| Crystal | Symmetry | Method | Result | lab value |
|---|---|---|---|---|
| Rb2AcUSe4 | R-3m, no. 166 | PBE | volume 34.6 Å³ per atom | - |
| Na4P2S7 | Fmm2, no. 42 | HSE06 | calculated band gap 3.30 eV | - |
| RbLaS2 | R-3m, no. 166 | HSE06 | calculated band gap 3.50 eV | RbLaS2 (R-3m): band gap 3.84 eV (doped, band edge in photoluminescence excitation) |
| PdSn4 | Ccce, no. 68 | r2SCAN | density 8.00 g/cm³; energy above competing phases 55 meV/atom; cohesive energy 3.58 eV/atom; states at Fermi level 0.32 per eV per atom | - |
| alpha-sodium antimony disulfide | - | r2SCAN | density 3.55 g/cm³; energy above competing phases -59 meV/atom | NaSbS2 (β, NaCl type, high-temperature modification, Fm-3m): density 3.54 g/cm³ (directly measured, not X-ray density) |
| Na2BaTa2O7 | I4mm, no. 107 | r2SCAN | formation energy -2.91 eV per atom | - |
| W6PdAl3 | P4/mmm, no. 123 | PBE | magnetic moment 0.00 μB per atom | - |
| V7O3 | C2/m, no. 12 | r2SCAN | largest atomic moment 1.17 μB; magnetisation 0.00 T; size of the spin polarisation at Fermi level 0.0 %; lead of parallel spins over the best other order -32 meV per magnetic atom | - |